Q: What does HSE06+D3 give for MgZn₃Te₄ (space group I-42m)?
A: The calculated Eg^dir is 2.59 eV, the calculated fundamental gap including spin–orbit effects is 2.28 eV, the density is 5.30 g/cc and the energy relative to competing phases is 29 meV atom⁻¹.
In the lab, MgZn3Te4 (alloy, F-43m) shows a band gap of 2.4 eV (UV-vis-NIR transmittance).